{"compound": "SrAg3Ga2", "space_group": "C2/m", "system": "(1 1 0) facet, 8.2 Å thick", "method": "r²SCAN", "vacuum work function [eV]": 3.28}
{"compound": "Ba7Sr4Ca", "space_group": "P-3m1", "system": "substitutional La impurity at the Sr site (site 1 of 2), 1/16 substitution", "method": "optB88-vdW", "remark": "doubtful: it includes the strain energy of another functional's geometry", "substitution energy E_sub [eV]": 0.75}
{"compound": "ordered Ge0.6875Si0.3125", "space_group": "P1", "system": "substitutional C impurity at the Ge site (site 1 of 11), 1/44 substitution", "method": "HSE", "remark": "doubtful: the cell isn't fully relaxed", "substitution energy E_sub [eV]": 2.14}
{"compound": "Cu2Al3", "space_group": "P-3m1", "system": "(11-20) facet, 4.1 Å thick", "method": "r2SCAN+D4", "near-Fermi-level density of states (DOS, window half-width ≈ 0.2 eV) [states/eV per atom]": 0.304}
{"compound": "MgCu2SiS2TeSe", "space_group": "Cm", "method": "PBEsol+D3(BJ)", "enthalpy of formation [eV atom⁻¹]": -0.54}
{"compound": "Ba2F2BrI", "space_group": "P4mm", "system": "substitutional Te impurity at the Br site, 1/4 substitution", "method": "PBEsol+D3(BJ)", "remark": "doubtful: it includes the strain energy of another functional's geometry", "substitution energy E_sub [eV]": 3.99}
{"compound": "Cd2ZnSeTe2", "space_group": "Cm", "system": "(0 1 0) facet, 8.8 Å thick", "method": "Stillinger-Weber (force field)", "specific surface energy [J m⁻²]": 0.68}
{"compound": "PH4Br", "space_group": "P4/nmm", "system": "sheet, 1 layer", "method": "HSE06+D3", "average electron effective mass [m_e]": 0.94}
{"compound": "Sr3CaMgIn3", "space_group": "R3m", "method": "PET-OMat-S (machine-learned potential)", "enthalpy of formation [eV atom⁻¹]": -0.36}
{"compound": "Co5Pd3", "space_group": "I4/mmm", "method": "EAM (force field)", "elastic constant C44 [GPa]": 93.52, "Voigt-Reuss-Hill Poisson ratio ν_VRH": 0.349}
{"compound": "UPtGe", "space_group": "Imm2", "experiment": "volume = 19.36 Å³/atom (diffraction)", "method": "PET-OMat-S (machine-learned potential)", "mean atomic volume [Å³ per atom]": 19.6}
{"compound": "Mg2Pb", "space_group": "Fm-3m", "method": "r²SCAN", "near-Fermi-level density of states (DOS, window half-width ≈ 0.4 eV) [states/eV per atom]": 0.075}